Simulation summary

cesium zinc phosphate (P-3, No. 147) | r²SCAN | theoretical minimum direct band gap 5.03 eV
CH3SeCl3 (P-1) | r²SCAN+D4 | theoretical minimum direct band gap 3.25 eV
S4SnSr2Tl2 (P-3m1, No. 164) | HSE | theoretical minimum direct band gap 1.98 eV
I2TeTh (C2/m, No. 12) | HSE | theoretical minimum direct band gap 1.83 eV
BaP2S4Si3 (C2, No. 5) | HSE | theoretical minimum direct band gap 3.18 eV
zinc pyroarsenate (C2/m, No. 12) | HSE | theoretical minimum direct band gap 4.68 eV
gadolinium niobate (C2/c, No. 15) | r²SCAN+rVV10 | theoretical minimum direct band gap 4.29 eV; vs expt.: optical gap 4.93 eV (from a fit that allows for excitons, at an unstated temperature, by diffuse reflectance, on a powder)
H2PRb2 (Cm, No. 8) | HSE | theoretical minimum direct band gap 2.02 eV
matlockite-type lead fluoroiodide | HSE | theoretical minimum direct band gap 3.19 eV | density ρ 6.70 g/cc | energy relative to competing phases 12 meV/atom
LuCmO3 (Cm, No. 8) | HSE | theoretical minimum direct band gap 4.70 eV
NpO6TiU (Pc, No. 7) | r²SCAN | theoretical minimum direct band gap 0.33 eV
CaMn2O4 (Ama2, No. 40) | r²SCAN+rVV10 | theoretical minimum direct band gap 1.21 eV
cesium hexabromoniobate(V) (R-3m, No. 166) | HSEsol | theoretical minimum direct band gap 2.29 eV | density ρ 3.91 g/cc | energy relative to competing phases 31 meV/atom
F5NaTi (P2_1/c, No. 14) | r²SCAN+rVV10 | theoretical minimum direct band gap 4.99 eV
Na3TaSe4 (I-43m) | HSEsol | theoretical minimum direct band gap 2.37 eV | density ρ 4.66 g/cc
copper dichromate (C2/c, No. 15) | GGA-PBE | theoretical minimum direct band gap 0.81 eV